Q: What does r2SCAN+U give for La2MnSiO6 (R-3)?
A: The magnetization M is 0.00 μB per atom.

Task: estimate the r²SCAN result for CsZrCl3 (P-6m2).
Answer: magnetization M 0.00 μB per atom

Task: estimate the r²SCAN result for KMoF4 (P4/mbm).
Answer: magnetization M 0.00 μB per atom

Q: What does r²SCAN give for Hf2IrGe (Cmc21)?
A: The magnetization M is 0.00 μB per atom.

Q: What does PBE give for AgBaYS3 (Cmcm)?
A: The magnetization M is 0.00 μB per atom.

Q: What does vdW-DF-cx give for Bi2CuBr3 (C2/m)?
A: The magnetization M is 0.00 μB per atom.

Q: What does r²SCAN give for KInTe (P63/mmc)?
A: The magnetization M is 0.00 μB per atom.

Task: estimate the r²SCAN result for Mg3Pt5O12 (Immm).
Answer: magnetization M 0.00 μB per atom

Q: What does r²SCAN give for Ni2Mn3O8 (R3m)?
A: The magnetization M is 0.00 μB per atom.

Q: What does r2SCAN+rVV10 give for Cu3Nb4S8 (P2/m)?
A: The magnetization M is 0.00 μB per atom.

Q: What does PBEsol give for Mn2MoGa (Fm-3m)?
A: The magnetization M is 0.24 μB per atom.

Q: What does r²SCAN give for Pd5Be2Tl (P4/mmm)?
A: The magnetization M is 0.00 μB per atom.

Task: estimate the r²SCAN result for GdPdCd (P-62m).
Answer: magnetization M 2.50 μB per atom
When it is measured, the saturation moment per atom is 2.433 μB (4.2 K, magnetization at 5 T).

Q: What does r2SCAN+rVV10 give for AgSbI4 (P2/m)?
A: The magnetization M is 0.00 μB per atom.

Q: What does r²SCAN give for CaLuRu2B4 (Pmc21)?
A: The magnetization M is 0.00 μB per atom.

Task: estimate the r²SCAN result for LiGaB2O5 (Pna21).
Answer: magnetization M 0.00 μB per atom